Calculated properties

Ba1 Ca1 Sb1 (P4/nmm) | PET-MAD-S 1.6 (machine-learned potential) | G_Hill 18.86 GPa | E_Hill 47.00 GPa | stiffness matrix element C11 51.48 GPa | stiffness matrix element C12 17.48 GPa | stiffness matrix element C13 19.77 GPa | stiffness matrix element C33 61.70 GPa
Bi1 Ca4 Cl1 Se2 (I4/mmm) | MACE-MPA-0 (machine-learned potential) | G_Hill 25.18 GPa | E_Hill 62.24 GPa | stiffness matrix element C11 93.25 GPa | stiffness matrix element C12 17.81 GPa | stiffness matrix element C13 16.23 GPa | stiffness matrix element C33 69.82 GPa
ordered Rb0.5K2.5P (P3m1) | r2SCAN meta-GGA | G_Hill 7.31 GPa | E_Hill 18.97 GPa | stiffness matrix element C11 27.75 GPa | stiffness matrix element C12 13.96 GPa | stiffness matrix element C13 5.90 GPa
rock-salt ZrN (Fm-3m) | PET-OMat-S (machine-learned potential) | G_Hill 128.9 GPa | E_Hill 327.7 GPa | νH 0.272 | isotropic aggregate VP 7.554 km/s | aggregate shear-wave velocity VS 4.231 km/s | Debye temperature (elastic) 610.1 K; vs lab value: shear modulus 153 GPa (rock salt, average shear modulus), Young's modulus 510 GPa (fcc), Poisson's ratio 0.22 (sound velocity), Debye temperature 515 K (B1, calorimetric, computed per mole of metal atoms only, low-temperature specific heat)
Sn2Cd3Hg3Se2Te6 (P1) | MACE-MPA-0 (machine-learned potential) | G_Hill 9.11 GPa | E_Hill 24.04 GPa | νH 0.320 | isotropic aggregate VP 2.331 km/s | aggregate shear-wave velocity VS 1.200 km/s | Debye temperature (elastic) 123.0 K
Al1 Mn4 (I4/m) | PET-OMat-S (machine-learned potential) | G_Hill 96.15 GPa | E_Hill 246.8 GPa | stiffness matrix element C11 312.1 GPa | stiffness matrix element C12 104.0 GPa | stiffness matrix element C13 151.5 GPa | stiffness matrix element C33 271.9 GPa
CsNa2TaSe3O (Cm) | SevenNet-0+D3(BJ) (machine-learned potential) | G_Hill 7.84 GPa | E_Hill 20.36 GPa | νH 0.298 | isotropic aggregate VP 2.465 km/s | aggregate shear-wave velocity VS 1.322 km/s | Debye temperature (elastic) 144.2 K
Au1 Bi1 Ca1 (P6_3/mmc) | DFT (PBEsol) | G_Hill 18.81 GPa | E_Hill 50.32 GPa | stiffness matrix element C11 117.5 GPa | stiffness matrix element C12 87.27 GPa | stiffness matrix element C13 21.64 GPa | stiffness matrix element C33 49.50 GPa
Hf1 Pt1 S2 Se2 (Cm) | r²SCAN+rVV10 | G_Hill 14.98 GPa | E_Hill 39.40 GPa | νH 0.315
Al2 Fe1 Hg2 Mn3 (Fmmm) | r2SCAN meta-GGA (remark: doubtful) | G_Hill 50.73 GPa | E_Hill 129.7 GPa | νH 0.278 | isotropic aggregate VP 4.307 km/s | aggregate shear-wave velocity VS 2.387 km/s | Debye temperature (elastic) 315.8 K
Se8 W2 Zr1 (P-3m1) | GFN1-xTB (tight binding) | G_Hill 17.27 GPa | E_Hill 43.97 GPa | stiffness matrix element C11 81.59 GPa | stiffness matrix element C12 42.04 GPa | stiffness matrix element C13 20.25 GPa
Mn3 Nb2 Ru3 (Cmmm) | PET-OMat-S (machine-learned potential) | G_Hill 93.89 GPa | E_Hill 244.5 GPa | νH 0.302 | isotropic aggregate VP 5.951 km/s | aggregate shear-wave velocity VS 3.169 km/s | Debye temperature (elastic) 432.1 K
NbIrPb (F-43m) | DFT (PBEsol) | G_Hill 58.60 GPa | E_Hill 158.2 GPa | stiffness matrix element C11 253.9 GPa | stiffness matrix element C12 135.7 GPa | stiffness matrix element C44 58.26 GPa
Co3 O8 P2 (P-1) | r2SCAN meta-GGA | G_Hill 37.43 GPa | E_Hill 98.91 GPa | largest local magnetic moment (spin contribution) 2.640 μ_B | νH 0.321 | isotropic aggregate VP 5.827 km/s | aggregate shear-wave velocity VS 2.990 km/s; vs lab value: Co3 O8 P2 (P21/c): ordered moment 3.77 μB (single crystal, for Co, 4.2 K, single-crystal neutron diffraction)
C6 Nb5 Ta1 (R32) | PET-OMat-S (machine-learned potential) | G_Hill 56.87 GPa | E_Hill 157.0 GPa | νH 0.381
Bi2 O7 Sr2 (C2/m) | SevenNet-0 (machine-learned potential) | G_Hill 12.97 GPa | E_Hill 36.10 GPa | νH 0.392 | isotropic aggregate VP 3.725 km/s | aggregate shear-wave velocity VS 1.573 km/s | Debye temperature (elastic) 194.1 K